DFT results

hybrid DFT (HSE06) run on TaMg2N3 (space group Cmc2_1) finished: atomic volume = 13.2 A^3/atom
r²SCAN+U run on FeNiKF6 (space group Pmmm) finished: atomic volume = 13.7 A^3/atom
DFT (r2SCAN) run on Re2BiO6 (space group C2/c) finished: atomic volume = 12.2 A^3/atom
r²SCAN0 run on beta-K2CO3 (space group C2/c) finished: atomic volume = 15.3 A^3/atom; vs measured: K2CO3 (P21/c): volume 15.66 Å³/atom (diffraction)
DFT (r2SCAN) run on AuMnGe (space group P4/nmm) finished: atomic volume = 17.6 A^3/atom
DFT (r2SCAN) run on ZrNbGa (space group P4/nmm) finished: atomic volume = 18.9 A^3/atom
DFT (r2SCAN) run on ScBC (space group P63/mmc) finished: atomic volume = 8.9 A^3/atom
DFT (r2SCAN) run on ScNiSr3O6 (space group R-3c) finished: atomic volume = 13.2 A^3/atom
DFT (r2SCAN) run on HfK2O3 (space group P6_3/mcm) finished: atomic volume = 16.1 A^3/atom
DFT (PBE) run on Al3PdIr2Hf3 (space group P-62m) finished: atomic volume = 17.2 A^3/atom
DFT (r2SCAN) run on IrCaSi (space group Pnma) finished: atomic volume = 17.8 A^3/atom
DFT (r2SCAN) run on Cu2RbI3 (space group Cmcm) finished: atomic volume = 34.7 A^3/atom